Calculated properties

Formula; Space group; Case; Functional; Remark; Result; experiment
PdBi2; I4/mmm, no. 139; -; rev-vdW-DF2; -; "length of lattice vector a 3.402 Å; unit-cell parameter c 12.86 Å; crystallographic density Dx 11.70 g/cm3; average nearest-neighbor distance ⟨dNN⟩ 2.981 Å"; a = 3.37, c = 12.96 Å (powder X-ray diffraction), density = 11.87 g/cm³ (β, X-ray density)
Sr2Mn2O5; Pbam; -; GGA-PBEsol; not the ground state; "length of lattice vector a 5.486 Å; lattice parameter b 10.80 Å; unit-cell parameter c 3.775 Å; crystallographic density Dx 5.421 g/cm3; average nearest-neighbor distance ⟨dNN⟩ 2.053 Å; closest interatomic contact involving manganese 1.890 Å"; a = 5.523, b = 10.761, c = 3.811 Å (diffraction, on the paper's own axes)
ZnSiO3; Ibam; -; GGA-PBEsol; -; "length of lattice vector a 9.372 Å; lattice parameter b 10.92 Å; unit-cell parameter c 5.496 Å; crystallographic density Dx 3.341 g/cm3; average nearest-neighbor distance ⟨dNN⟩ 1.691 Å; minimum first-shell coordination distance d_min of Si 1.628 Å"; ZnSiO3 (amorphous): density = 3.86 g/cm³ (glass)
FePtNi2; P2/m; +2.25% biaxial strain in the (010) plane; GGA-PBEsol; -; "length of lattice vector a 5.259 Å; lattice parameter b 3.518 Å; unit-cell parameter c 8.259 Å; crystallographic density Dx 12.58 g/cm3; average nearest-neighbor distance ⟨dNN⟩ 2.507 Å; minimum first-shell coordination distance d_min of Ni 2.462 Å"; -
Sn3TaSe8; P2/m, no. 10; (010) in-plane biaxial strain of +0.5%; r2SCAN+D3(BJ); -; "length of lattice vector a 6.219 Å; lattice parameter b 3.721 Å; unit-cell parameter c 13.50 Å; crystallographic density Dx 6.214 g/cm3; average nearest-neighbor distance ⟨dNN⟩ 2.651 Å; minimum first-shell coordination distance d_min of Sn 2.687 Å"; -
Cr2BaSb2O7; C2, no. 5; -; PBE+U; -; "length of lattice vector a 9.352 Å; lattice parameter b 5.946 Å; unit-cell parameter c 8.816 Å; β angle of the conventional unit cell 112.6 °"; -
Al3Ga2P2As3; R3m, no. 160; +1% [1-100] uniaxial strain; GGA-PBEsol; -; "length of lattice vector a 3.978 Å; unit-cell parameter c 48.28 Å; crystallographic density Dx 3.844 g/cm3; average nearest-neighbor distance ⟨dNN⟩ 2.406 Å; minimum first-shell coordination distance d_min of As 2.433 Å; d_max from As to its first coordination shell 2.457 Å"; -
Hf4SSe6Te; Pm, no. 6; (001) in-plane biaxial strain of +1.2%; PBE+D3(BJ); -; "length of lattice vector a 6.503 Å; lattice parameter b 3.760 Å; unit-cell parameter c 12.26 Å; crystallographic density Dx 7.464 g/cm3; average nearest-neighbor distance ⟨dNN⟩ 2.654 Å; minimum first-shell coordination distance d_min of S 2.547 Å"; -
VInTe3; P3m1, no. 156; (0001) in-plane biaxial strain of +1%; PBE+D3(BJ); -; "length of lattice vector a 4.151 Å; unit-cell parameter c 9.972 Å; crystallographic density Dx 6.120 g/cm3; average nearest-neighbor distance ⟨dNN⟩ 2.773 Å; minimum first-shell coordination distance d_min of Te 2.759 Å; d_max from Te to its first coordination shell 2.803 Å"; -
IrNi3Ge2Si2; Pm; +1% biaxial strain in the (001) plane; GGA-PBEsol; -; "length of lattice vector a 5.355 Å; lattice parameter b 3.426 Å; unit-cell parameter c 5.765 Å; crystallographic density Dx 8.945 g/cm3; average nearest-neighbor distance ⟨dNN⟩ 2.334 Å; minimum first-shell coordination distance d_min of Ge 2.364 Å"; -
VNbS4; -; sheet, -1% uniaxial strain along a shortest lattice vector; GGA-PBE; -; "length of lattice vector a 3.249 Å; lattice parameter b 5.684 Å; average nearest-neighbor distance ⟨dNN⟩ 2.409 Å; thickness excluding van der Waals radii 3.110 Å; minimum first-shell coordination distance d_min of S 2.397 Å; d_max from S to its first coordination shell 2.463 Å"; -
V2O5; I4/mmm; at 2.5 GPa; r²SCAN; -; "length of lattice vector a 4.931 Å; unit-cell parameter c 8.623 Å; crystallographic density Dx 2.881 g/cm3; average nearest-neighbor distance ⟨dNN⟩ 1.769 Å; minimum first-shell coordination distance d_min of O 1.736 Å; d_max from O to its first coordination shell 1.793 Å"; V2O5 (Pmmn) at ambient pressure: density = 3.4 g/cm³ (given as relative density)
SnGeSSe; Pm, no. 6; (001) in-plane biaxial strain of +1%; rev-vdW-DF2; -; "length of lattice vector a 8.925 Å; lattice parameter b 3.983 Å; unit-cell parameter c 11.05 Å; crystallographic density Dx 5.114 g/cm3; average nearest-neighbor distance ⟨dNN⟩ 2.583 Å; minimum first-shell coordination distance d_min of Se 2.583 Å"; -
VW2HfN2; P4mm, no. 99; at 8 GPa; DFT-LDA; -; "length of lattice vector a 3.039 Å; unit-cell parameter c 7.426 Å; crystallographic density Dx 15.14 g/cm3; average nearest-neighbor distance ⟨dNN⟩ 2.105 Å; minimum first-shell coordination distance d_min of N 1.966 Å; d_max from N to its first coordination shell 2.225 Å"; -
WTaC2; R-3m, no. 166; -; GGA-PBE; -; "length of lattice vector a 3.135 Å; unit-cell parameter c 15.31 Å; crystallographic density Dx 14.87 g/cm3; average nearest-neighbor distance ⟨dNN⟩ 2.209 Å; minimum first-shell coordination distance d_min of Ta 2.225 Å; d_max from Ta to its first coordination shell 2.225 Å"; -
BiSbSeTe2; -; two-dimensional crystal; GGA-PBEsol; -; "length of lattice vector a 4.203 Å; average nearest-neighbor distance ⟨dNN⟩ 2.992 Å; thickness excluding van der Waals radii 7.115 Å; minimum first-shell coordination distance d_min of Bi 3.017 Å; d_max from Bi to its first coordination shell 3.060 Å"; -
AlScLa2O6; P4/mmm, no. 123; -; DFT-LDA; -; "length of lattice vector a 3.891 Å; unit-cell parameter c 7.663 Å; crystallographic density Dx 6.382 g/cm3; average nearest-neighbor distance ⟨dNN⟩ 2.053 Å"; -
CrNiNa2F7; Imma, no. 74; -; PBE+U; -; "length of lattice vector a 7.285 Å; lattice parameter b 10.40 Å; unit-cell parameter c 7.530 Å"; a = 7.183, b = 10.224, c = 7.414 Å (powder, on the paper's own axes)
Mg3Zn5O8; Pm; +1% uniaxial strain along [001]; r²SCAN; -; "length of lattice vector a 7.717 Å; lattice parameter b 3.244 Å; unit-cell parameter c 7.614 Å; crystallographic density Dx 4.615 g/cm3; average nearest-neighbor distance ⟨dNN⟩ 1.969 Å; minimum first-shell coordination distance d_min of O 1.956 Å"; -
In3GaSe2S2; P3m1; at 3 GPa; PBE+D3(BJ); -; "length of lattice vector a 3.814 Å; unit-cell parameter c 15.56 Å; crystallographic density Dx 5.392 g/cm3; average nearest-neighbor distance ⟨dNN⟩ 2.523 Å; minimum first-shell coordination distance d_min of Ga 2.476 Å; d_max from Ga to its first coordination shell 2.588 Å"; -
Fe2NiNO; I4mm; -; GGA-PBE; -; "length of lattice vector a 2.794 Å; unit-cell parameter c 13.11 Å; crystallographic density Dx 6.505 g/cm3; average nearest-neighbor distance ⟨dNN⟩ 1.939 Å; minimum first-shell coordination distance d_min of Fe 1.981 Å; d_max from Fe to its first coordination shell 2.101 Å"; -
MgIrP2; R3m; at 2 GPa; GGA-PBE; -; "length of lattice vector a 3.845 Å; unit-cell parameter c 19.25 Å; crystallographic density Dx 5.629 g/cm3; average nearest-neighbor distance ⟨dNN⟩ 2.312 Å; minimum first-shell coordination distance d_min of Mg 2.485 Å; d_max from Mg to its first coordination shell 2.576 Å"; -
MoSeTe; P-6m2, no. 187; (0001) in-plane biaxial strain of -3%; rev-vdW-DF2; -; "length of lattice vector a 3.313 Å; unit-cell parameter c 13.75 Å; crystallographic density Dx 7.687 g/cm3; average nearest-neighbor distance ⟨dNN⟩ 2.621 Å; minimum first-shell coordination distance d_min of Mo 2.542 Å; d_max from Mo to its first coordination shell 2.699 Å"; -
Ga2In2P3As; Pmm2, no. 25; -1% [100] uniaxial strain; GGA-PBEsol; -; "length of lattice vector a 3.980 Å; lattice parameter b 8.070 Å; unit-cell parameter c 5.769 Å; crystallographic density Dx 4.813 g/cm3; average nearest-neighbor distance ⟨dNN⟩ 2.424 Å; minimum first-shell coordination distance d_min of Ga 2.373 Å"; -